Computed values

C14 Fe₂Hf, at 15 GPa | DFT (PBE) | net spin moment 0.9 Bohr magnetons per atom [observed: Fe2Hf (MgCu2 type, Fd-3m) at ambient pressure: saturation moment per atom 0.973 μB]
trigonal ordered SnSSe₀.₅Te₀.₅ (P3m1, #156) | r²SCAN+rVV10 | density of electronic states g(E) within roughly 0.2 eV on either side of the Fermi level 0.243 states/eV per atom
orthorhombic SnHfCa₂O₆ (Pmm2, #25) | DFT (PBEsol) | calculated density 5.852 g cm⁻³ | mean nearest-neighbour (NN) spacing 2.072 Å | cell parameter a 4.049 Å | b-axis lattice constant 5.664 Å | c-axis lattice parameter 5.856 Å | average distance from the Ca site to its first coordination shell 2.489 Å
GaAl7P8 (R3m), -1% biaxial strain in the (11-20) plane | PET-MAD-S 1.6+D3(BJ) (machine-learned potential) | cell volume per atom 20 Å³/atom
GaSb-I | DFT (LDA) (remark: without LO-TO splitting) | ω_max(Γ) 226 cm-1 [observed: highest zone-centre phonon 225.6 cm⁻¹ (zinc blende, Raman scattering)]
trigonal GaInScN₃ (P3m1, #156) | PET-MAD-S 1.6 (machine-learned potential) | incompressibility 147 GPa
baddeleyite-type HfO₂, -0.75% biaxial strain in the (001) plane | DFT (PBEsol) | cell volume per atom 11 Å³/atom [observed: unstrained HfO2 (P21/c): volume 11.53 Å³/atom (diffraction)]
trigonal PbSnAg₅O₆ (P312, #149), -2.25% uniaxial strain along [11-20] | MACE-MPA-0 (machine-learned potential) | cell volume per atom 15 Å³/atom
tetragonal ZrGeO₄ (P4̄m2, #115), on the lattice of ZrTiO4 | DFT (PBE) | calculated band gap 0.7 eV
hexagonal ordered InGa₀.₅Al₀.₅O₃ (P6̄m2, #187), -2.25% biaxial strain in the (0001) plane, other dimensions held | DFT (PBEsol) | calculated band gap 2.2 eV
rhombohedral GaLaO₃ | DFT (PBE) | frequency of the lowest Γ-point optical mode (negative values denote imaginary frequencies) 24.11 cm-1
trigonal In₃NPAs (P3m1, #156) | LDA (VWN) | calculated band gap 0.0 eV
tetragonal AgNb (P4/mmm, #123) | DFT (r2SCAN) | E_f 0.3 eV/atom
rhombohedral Al₃YO₆ (R3, #146) | TPSS (remark: doubtful: it includes the strain energy of another functional's geometry) | E_f -3.2 eV/atom
trigonal ordered Ge₀.₈₁₂₅Si₀.₁₈₇₅ (P3m1, #156) | DFT (PBEsol) | E_f 0.0 eV/atom
CdZnTe2 (P3m1) | DFT (r2SCAN) | cell volume per atom 32 Å³/atom
monoclinic Al₆Cu₄CoRu (P2/m, #10) | DFT (PBEsol) | density of electronic states g(E) within roughly 0.4 eV on either side of the Fermi level 0.432 states/eV per atom
trigonal ordered MoSe₀.₅Te₁.₅ (P3m1, #156) | DFT (PBEsol) | calculated band gap 0.6 eV
orthorhombic Nb₆SiC₂N₃ (Amm2, #38), +1.6% uniaxial strain along [001] | DFT (r2SCAN) | longest center-to-vertex distance in the C coordination polyhedron 2.288 Å | average transverse strain -0.365 %
CdHgBr4 (C2/m), on the lattice of CdHgCl4 | GLLB-SC (remark: doubtful) | reciprocal of the direction-averaged inverse hole effective mass 0.811 m_0
cubic PtCo₂Fe (Fm3̄m, #225), on the lattice of FeCo2Ge | DFT (r2SCAN) | density of electronic states g(E) within roughly 0.2 eV on either side of the Fermi level 0.770 states/eV per atom | average electron speed at the Fermi level 4.348 10⁵ m/s | spin polarization ratio near the Fermi energy -68.56 % | largest single-site spin moment (m_max) 2.948 μB
ZrSSe, two-dimensional (2D) nanosheet | DFT (LDA) | CBM depth below vacuum 5.5 eV
MoSe₂, two-dimensional (2D) nanosheet | DFT (PBEsol) | average in-plane Young's modulus of the sheet 113.6 N/m
orthorhombic ordered Ga₀.₇₅Al₀.₂₅As (Amm2, #38), -1.5% uniaxial strain along [001] | DFT (PBE) | cell volume per atom 24 Å³/atom
tetragonal Ni₃Co₃FeHf (P4mm, #99) | DFT (PBE) | cell volume per atom 12 Å³/atom
La2BiAlO6 (P4/mmm) | PBE+U (remark: doubtful) | density of electronic states g(E) within roughly 0.2 eV on either side of the Fermi level 0.332 states/eV per atom
rhombohedral CoRu₄ (R3̄m, #166), -2.4% biaxial strain in the (0001) plane | DFT (PBE) | lattice strain perpendicular to the (0001) planes 1.102 %
tetragonal In₆PSb₅ (P4̄m2, #115) | PET-OMat-S (machine-learned potential) | Voigt–Reuss–Hill shear modulus 19.21 GPa | modulus of elasticity (Hill average) 49.80 GPa | C11 70.14 GPa | C12 20.09 GPa | C13 31.50 GPa | C33 59.39 GPa
YScIn2N4 (Pmm2), -0.8% uniaxial strain along [100] | PET-OMat-S (machine-learned potential) | cell volume per atom 13 Å³/atom
trigonal ordered In₀.₅Al₀.₅Sb (P3m1, #156), -1% uniaxial strain along [11-20] | DFT (r2SCAN) | frequency of the lowest Γ-point optical mode (negative values denote imaginary frequencies) 39.72 cm-1
orthorhombic ordered Hf₀.₂₅Zr₀.₂₅Ti₀.₅Se₂ (C222, #21) | DFT (PBEsol) | cell volume per atom 23 Å³/atom
In2PAs (P3m1) | GFN1-xTB (tight binding) | cell volume per atom 27 Å³/atom